First-principles data

- BaRh2Si2 (space group I4/mmm, tetragonal): GGA-PBE calculated energy gap 0.00 eV
- OV⁰ in 3C-SiC with side C and back C at (+2, +2, −2)% strain: ΔSCF r²SCAN zero-phonon line 0.8522 eV
- rock-salt zinc oxide (space group Fm-3m, cubic): PBE0 formation energy per atom -1.42 eV atom⁻¹ [observed: ZnO (hexagonal, P63mc): formation enthalpy = -348 kJ/mol (293 K)]
- rubidium hexafluoronickelate(IV) (Rb2NiF6) (space group Fm-3m, cubic): r²SCAN clamped-ion permittivity ε∞ computed with the r2SCAN functional 2.24
- ScTiV2Ge2 (space group P4mm): r²SCAN cell volume per atom 16.0 Å³/atom
- MgGaF3 (space group R3m): r²SCAN calculated energy gap 4.03 eV
- RbSbF6 (space group R-3): r²SCAN+rVV10 cell volume per atom 15.3 Å³/atom
- RhSi (space group P63/mmc): r²SCAN cell volume per atom 14.6 Å³/atom [observed: RhSi (P21/c): volume = 13.04 Å³/atom (diffraction)]
- HgUO4 (space group Cmmm), (010) surface: r²SCAN+rVV10 E_vac − E_VBM 7.50 eV
- Zn3Te2Br2 (space group Cm, monoclinic): r²SCAN+rVV10 ρ 4.96 g/cm^3, energy relative to competing phases 54 meV/atom, cohesive energy (E_coh) 2.54 eV atom⁻¹
- Rb2BaW2O8 (space group C2/c, monoclinic): r²SCAN formation energy per atom -2.61 eV atom⁻¹
- PbMg(BO3)2 (space group R-3, rhombohedral), start: r²SCAN: G0W0@r²SCAN minimum direct gap from r²SCAN-based G₀W₀ 4.60 eV, Eg,dir − Eg (G0W0 on r2SCAN) 0.25 eV